Computed values

1. Sc4SrPbO8 (space group P-31m): HSE06 formation energy from the elements -3.00 eV atom⁻¹
2. ordered Cd0.75Hg0.25S0.75Se0.25 (space group P4/mmm): PET-OMat-S (machine-learned potential) formation energy from the elements -0.36 eV atom⁻¹
3. Li2SrAsP (space group I4mm): SCAN+rVV10 formation energy from the elements -0.98 eV atom⁻¹
4. Ag3TiF7 (space group R3m): HSE06 (remark: doubtful: it includes the strain energy of another functional's geometry) formation energy from the elements -2.21 eV atom⁻¹
5. Rb2Sn2AsBi (space group P3m1): HSE06 formation energy from the elements -0.33 eV atom⁻¹
6. Al2B4N3As3 (space group Amm2): LAK (remark: doubtful: it includes the strain energy of another functional's geometry) formation energy from the elements -0.18 eV atom⁻¹
7. GaScYN3 (space group Imm2): LAK formation energy from the elements -1.26 eV atom⁻¹
8. SnKCsF6 (space group P312): PBEsol formation energy from the elements -2.76 eV atom⁻¹
9. Ga2CoTi6 (space group P-62m): MACE-MPA-0 (machine-learned potential) formation energy from the elements -0.37 eV atom⁻¹
10. Ir2PtNiSi4 (space group Amm2): r2SCAN formation energy from the elements -0.54 eV atom⁻¹
11. IrYF6 (space group R-3): SevenNet-0 (machine-learned potential) formation energy from the elements -2.64 eV atom⁻¹
12. Ag2MgGeSe4 (space group Ama2): r2SCAN formation energy from the elements -0.54 eV atom⁻¹
13. CaZnAs (space group C2/m): PBEsol formation energy from the elements -0.76 eV atom⁻¹
14. Pb3SnSe3Te (space group Amm2): PBEsol formation energy from the elements -0.47 eV atom⁻¹
15. Ga2Ca (space group R-3m): SCAN (remark: doubtful: it includes the strain energy of another functional's geometry) formation energy from the elements -0.24 eV atom⁻¹ [measured: Ga2Ca (P63/mmc): formation enthalpy -116 kJ/mol, or -0.402 eV per atom (give or take 0.05, at 298 K, by liquid-gallium solution calorimetry)]
16. HgGe2SnSe4 (space group Cmmm): PET-OMat-S (machine-learned potential) formation energy from the elements -0.20 eV atom⁻¹
17. sodium hexafluorotantalate (NaTaF6) (space group P42/mcm): HSE06 formation energy from the elements -3.34 eV atom⁻¹
18. Y4AlAs5 (space group I4/m): BEEF-vdW (remark: doubtful: it includes the strain energy of another functional's geometry) formation energy from the elements -1.16 eV atom⁻¹
19. IrRbCs2O6 (space group Fm-3m): PBEsol formation energy from the elements -1.08 eV atom⁻¹
20. Al3Fe2Ce (space group P6/mmm): SevenNet-0 (machine-learned potential) (remark: not the ground state) formation energy from the elements -0.38 eV atom⁻¹
21. WTa3As4 (space group P-1): PBEsol formation energy from the elements -0.41 eV atom⁻¹
22. FeCoYGe2 (space group I-4m2): AM05 formation energy from the elements -0.62 eV atom⁻¹
23. Ga2PbAu2 (space group P63/mmc): HSE06 formation energy from the elements -0.15 eV atom⁻¹
24. AlMnB (space group C2/m): PBEsol formation energy from the elements -0.35 eV atom⁻¹
25. Rh3TaB (space group Pm-3m): PET-MAD-S 1.6 (machine-learned potential) formation energy from the elements -0.37 eV atom⁻¹
26. Ga4HfSc (space group F-43m): PBEsol formation energy from the elements -0.48 eV atom⁻¹
27. CsInMo2O8 (space group P-3m1): PBEsol formation energy from the elements -2.03 eV atom⁻¹
28. Ag2YSb (space group P63/mmc): HSE06 (remark: doubtful: it includes the strain energy of another functional's geometry) formation energy from the elements -0.49 eV atom⁻¹
29. AgSc6TeSe (space group P-62m): MACE-MPA-0 (machine-learned potential) formation energy from the elements -0.63 eV atom⁻¹
30. LaScPtFeZn4 (space group Amm2): HSE06 (remark: doubtful) formation energy from the elements -0.38 eV atom⁻¹
31. WGe2 (space group I4/mmm): HSE06 (remark: doubtful: it includes the strain energy of another functional's geometry) formation energy from the elements 0.06 eV atom⁻¹
32. Cu2Fe5Pd (space group Imm2): PBEsol formation energy from the elements 0.16 eV atom⁻¹